Computed values

SrSn4Se5 (C2/m), substitutional As impurity at the Se site (As_{Se}) (site 2 of 3), 1/15 substitution
functional: r2SCAN meta-GGA
remark: doubtful: the cells may differ in a second way, such as a distortion that only some of them made, so their differences needn't come from the stated change
calculated width of the largest electronic gap close to E_F: 0.377 eV

CuIn4 (P4/nbm), (0 0 1) surface, 5.8 Å slab
functional: r2SCAN meta-GGA
remark: doubtful
surface energy γ: 0.45 J/m2

Ba2MgSn6 (P-3m1), (11-20) surface, 13.9 Å slab
functional: DFT (PBEsol)
work function φ: 3.88 eV

YbOBr (P4/nmm), substitutional Cl impurity at the Br site (Cl_{Br}), 1/8 substitution
functional: HSE06+D3(BJ)
remark: doubtful: it includes the strain energy of another functional's geometry
energy of substitution: -0.17 eV

K3Au3As2 (R-3m)
functional: PBEsol+D3
formation energy from the elements: -0.34 eV/atom

TaNb4Se2S2 (C2/m)
functional: DFT (PBEsol)
formation energy from the elements: -0.88 eV/atom

Ru2PtAl3 (Cmmm), (1 0 0) surface, 8.4 Å slab
functional: HSE06 hybrid DFT
density of states within about 0.2 eV of the Fermi energy: 0.332 states/eV per atom

GeSeTe (P3m1), isolated sheet, layer count 3
functional: HSE06+D3(BJ)
density of states within about 0.2 eV of the Fermi energy: 0.413 states/eV per atom

Al4Ti3C6 (R-3m)
functional: HSEsol
density of states within about 0.4 eV of the Fermi energy: 0.118 states/eV per atom

CuIn5S4Se4 (P-42m), neutral In monovacancy (V_{In}) (next to 2 S and 2 Se), supercell of 28 atoms
functional: HSE06 hybrid DFT
remark: doubtful
calculated width of the largest electronic gap close to E_F: 0.559 eV
experiment: CuIn5S4Se4 (phase not stated): band gap = 1.3 eV (film, spray-pyrolysed)

Ag4GeSb3Te8 (R-3m)
functional: r2SCAN meta-GGA
density of states within about 0.4 eV of the Fermi energy: 0.263 states/eV per atom

α-AgGaO2, substitutional Hf impurity at the Ga site (Hf_{Ga}), 25% Hf doping
functional: SG4
calculated width of the largest electronic gap close to E_F: 0.681 eV
calculated energy gap between occupied and unoccupied states: 0.000 eV
experiment: undoped AgGaO2 (3-layer polytype, R-3m): band gap = 2.5 eV (powder, diffuse reflectance)